First-principles data

With vdW-DF2, we obtain for CdI2-type cobaltous bromide a unit cell dimension a of 3.893 angstrom and a c lattice constant of 6.198 angstrom. Experimentally, it has a = 3.728 Å (CdI2 type).
Calculations on lead tetraborate (Pmn2<sub>1</sub>) with MS2 yield a volume per atom of 8.5 Å³/atom. Experimentally, it has a volume of 8.58 Å³/atom (293 K, diffraction).
Calculations on A15 niobium-three-tin (Pm-3n) with DFT (PBE) yield an E<sub>f</sub> of -0.17 eV per atom. As measured, NbSn0.3333 (alloy, Pm-3n) has a formation enthalpy of -21.59 kJ/mol (298 K, Knudsen effusion mass spectrometry at high temperature).
Calculations on alpha-Ti (P63/mmc) with r2SCAN0 yield a shear modulus (isotropic average) of 87.1 GPa, an isotropic Young's modulus of 215 GPa, a ν<sub>iso</sub> of 0.232, an elastic tensor component C<sub>11</sub> of 246 GPa, an elastic tensor component C<sub>12</sub> of 81.2 GPa and an elastic tensor component C<sub>13</sub> of 68.3 GPa. As measured, it has a shear modulus of 44 GPa (α (hcp), 293 K), a Young's modulus of 116 GPa (hcp), a Poisson's ratio of 0.322 (300 K), a C11 of 162 GPa (hcp alpha, single crystal, ultrasonic), a C12 of 92 GPa (hcp, single crystal, 298 K) and a C13 of 66 GPa (experimental value quoted from Landolt-Börnstein).
With LAK, we obtain for B2 thallium monochloride a ν<sub>TO</sub>(Γ) of 46.8 cm-1. Experimentally, it has a zone-centre TO phonon of 60.4 cm⁻¹ (low temperature).
Calculations on SbTeI (C2/m) with BEEF-vdW yield a volume per atom of 40.5 Å³/atom. When it is measured, the volume is 34.63 Å³/atom (diffraction).
Calculations on inverse spinel diiron nickel tetraoxide (Imma) with rev-vdW-DF2 yield a unit cell dimension a of 5.842 angstrom, a lattice constant b of 5.896 angstrom and a c lattice constant of 8.233 angstrom.
Calculations on ThSi2-type BaGe2 (I41/amd) with LAK yield an E<sub>f</sub> of -0.45 eV per atom.